r2SCAN predicts that LiNbO3-type LiTaO3 has a volume of 10.5 Å³ per atom. As measured, it has a volume of 10.56 Å³/atom (diffraction).
PBE+D3(BJ) gives CdZn5S6 (P3m1) (at 1.5 GPa) a volume of 19.8 Å³ per atom.
rev-vdW-DF2 predicts that TiW2NbSi4 (Pmm2) (+1% [010] uniaxial strain) has a volume of 15.1 Å³ per atom.
revTPSS predicts that C15 CaPd2 (Fd-3m) (under an applied pressure of 4 GPa) has a volume of 17.9 Å³ per atom.
r2SCAN predicts that Ge9SnSi2 (Cm) has a volume of 23.2 Å³ per atom.
rev-vdW-DF2 predicts that Ge2Ti2Te5 (P-3m1) (+3% [11-20] uniaxial strain) has a volume of 26.1 Å³ per atom.
rev-vdW-DF2 gives WHfS2Te2 (P-6m2) (-2% biaxial strain in the (0001) plane) a volume of 22.8 Å³ per atom.
WC predicts that half-Heusler TaFeSb has a volume of 17.1 Å³ per atom.
TPSS predicts that BC8 Si has a volume of 18.2 Å³ per atom. Experiment gives it a volume of 18.26 Å³/atom (diffraction).
PBEsol predicts that Mg2Hg4S3Te3 (P3m1) has a volume of 29.0 Å³ per atom.
EAM (force field) gives MgAg2 (P63/mmc) a volume of 19.5 Å³ per atom.
SevenNet-0 (machine-learned potential) gives TaVN2 (P-6) (+1.5% [1-100] uniaxial strain) a volume of 10.6 Å³ per atom.
SevenNet-0 (machine-learned potential) predicts that Sr4PtO6 (R-3c) has a volume of 15.3 Å³ per atom. When it is measured, the volume is 14.81 Å³/atom (diffraction).
PET-OMat-S (machine-learned potential) gives AlBN2 (R3m) (+2% isotropic strain within the (0001) plane) a volume of 8.6 Å³ per atom.
PBE gives Ga3P2Sb (I-4m2) (-3% biaxial strain in the (110) plane) a volume of 23.0 Å³ per atom.
r2SCAN gives In3Na5O4 (Pmm2) (-1% [010] uniaxial strain) a volume of 17.7 Å³ per atom.
PBEsol predicts that Hg2Zn2SSe3 (Pm) has a volume of 24.7 Å³ per atom.
MACE-MPA-0 (machine-learned potential) gives Fe2Au3Ni3 (P-4m2) a volume of 14.0 Å³ per atom.
PBE predicts that phenacite-type Ge3N4 has a volume of 12.9 Å³ per atom.
revPBE gives Li4NbCu3O8 (C2/m) (remark: doubtful) a volume of 10.3 Å³ per atom.
PBE predicts that Ni4GeSi3 (Pm) (+2.4% isotropic strain within the (010) plane) has a volume of 12.7 Å³ per atom.
PBE+D3(BJ) predicts that ZnSiN2 (R3m) has a volume of 10.5 Å³ per atom.
PET-MAD-S 1.6 (machine-learned potential) predicts that TaVS5 (P2/m) has a volume of 20.1 Å³ per atom.
PET-OMat-S (machine-learned potential) gives L10 NiFe a volume of 11.2 Å³ per atom. As measured, it has a volume of 11.49 Å³/atom (diffraction).